First-principles data

GaAl2N3 (P63mc), shear strain of +5.4% between the [1-100] and [0001] directions by PBE → calculated lowest direct bandgap 2.931 eV [lab value: GaAl2N3 (alloy, P63mc): band gap = 4.87 eV (film, optical transmittance and reflectance)]
marcasite-type CuSe2, (001) plane strained biaxially by +0.8% by PET-MAD-S 1.6 (machine-learned potential) → strain energy per atom 0.862 meV atom⁻¹, average in-plane stress (σxx + σyy)/2 (tensile > 0) 0.864 GPa
LiZnP (F-43m) by PBE → lowest q = 0 optical phonon frequency ν_opt (minus sign if imaginary) 225.0 cm^-1
RuNiSi4 (C2/m) by PBE → ΔEf -0.38 eV atom⁻¹
PtCo3CuAl3 (P4mm) by PBE → ΔEf -0.49 eV atom⁻¹
PtAg2Cu3 (Cm) by PET-OMAD-S (machine-learned potential) → Hill-averaged shear modulus GH 48.95 GPa, Hill Young's modulus EH 132.8 GPa
Sn2S3Te (C2) by PBEsol → mean atomic volume 30.0 Å³/atom
Hf3TaC4 (Pm-3m) by MACE-MPA-0 (machine-learned potential) (remark: without LO-TO splitting) → highest optical phonon frequency at Γ 613 cm^-1
TiO2 (P3221), (0001) plane strained biaxially by +0.8% by GFN1-xTB (tight binding) → calculated lowest direct bandgap 3.191 eV [lab value: unstrained TiO2 (anatase, I41/amd): smallest direct gap = 3.98 eV (experiment quoted from earlier work)]
Pt2Si (Fm-3m) by MACE-MPA-0 (machine-learned potential) → Hill-averaged shear modulus GH 48.40 GPa, Hill Young's modulus EH 133.9 GPa, single-crystal elastic constant C11 250.4 GPa, single-crystal elastic constant C12 162.4 GPa, single-crystal elastic constant C44 51.58 GPa
HfZrO4 (P-4m2), +1% [110] uniaxial strain by PBEsol → calculated lowest direct bandgap 4.239 eV
Si4CGe3 (Pm), +3.6% [001] uniaxial strain by PBE → unit cell dimension a 6.470 Å, b 3.749 Å, unit-cell parameter c 12.80 Å, density 3.660 g/cm3, mean NN distance 2.224 Å, shortest C–neighbor distance in the first coordination shell 1.944 Å
HfSiCSn (P3m1) by r²SCAN+rVV10+SOC (remark: doubtful: it includes the strain energy of another functional's geometry) → ΔEf 0.35 eV atom⁻¹
L12 FePt3 (Pm-3m) by PBE (remark: not the ground state; without LO-TO splitting) → highest optical phonon frequency at Γ 181 cm^-1
WMo3Ir2Pt2 (Pmm2) by rSCAN (remark: doubtful: it includes the strain energy of another functional's geometry) → ΔEf -0.33 eV atom⁻¹
Ge3N4 (P31c), under biaxial strain of -2.4% in the (0001) plane, other dimensions fixed by PBEsol (remark: doubtful) → directionally averaged hole effective mass (harmonic mean) 1.431 m_0
hcp Ni by WC (remark: doubtful: it includes the strain energy of another functional's geometry) → structural energy difference ΔE relative to the fcc phase 29.36 meV atom⁻¹
Ni3Sb (P63/mmc) by PBEsol → mean density of states in a window of roughly ±0.2 eV centred on EF 0.775 states/eV per atom
CaPbTe2 (P4/mmm) by PBE → mean atomic volume 34.2 Å³/atom
Mg2CdZn2O5 (R3m) by PBEsol → calculated band gap Eg 0.81 eV
Ba2ZrTiO6 (P4/mmm), (001) plane strained biaxially by +2.4% by HSE06 → calculated lowest direct bandgap 3.764 eV
W2MoN3 (Amm2) by r2SCAN → mean density of states in a window of roughly ±0.2 eV centred on EF 0.504 states/eV per atom
Co3NiGeSi3 (R3), (0001) plane strained biaxially by +1% by PET-OMat-S (machine-learned potential) → mean atomic volume 11.5 Å³/atom
InAl3O6 (Pm) by rSCAN → electron band mass 0.36 m_0